Calculated properties

orthorhombic K<sub>2</sub>LiInAs<sub>2</sub> (Cmce) | r2SCAN+rVV10 | cell volume per atom: 26.3 A^3/atom [experimental value: volume 26.55 Å³/atom (diffraction)]
monoclinic Sr<sub>2</sub>MnMoO<sub>6</sub> (P2<sub>1</sub>/c) | r2SCAN+U | cell volume per atom: 12.8 A^3/atom [experimental value: volume 12.81 Å³/atom (diffraction)]
orthorhombic TbCrO<sub>3</sub> | r2SCAN | cell volume per atom: 11.0 A^3/atom
rhombohedral Nd<sub>2</sub>(CN<sub>2</sub>)<sub>3</sub> (R-3c) | r2SCAN | cell volume per atom: 18.3 A^3/atom
Al3Si2P3 (R3m) | r2SCAN | cell volume per atom: 20.6 A^3/atom
tetragonal Ru<sub>5</sub>ZnSi<sub>4</sub> (P4/mmm) | r2SCAN | cell volume per atom: 12.6 A^3/atom
trigonal KLaCu<sub>2</sub>As<sub>2</sub> (P-3m1) | r2SCAN | cell volume per atom: 23.2 A^3/atom
AgP2 (P21/c) | r2SCAN | cell volume per atom: 18.9 A^3/atom [experimental value: volume 18.76 Å³/atom (diffraction)]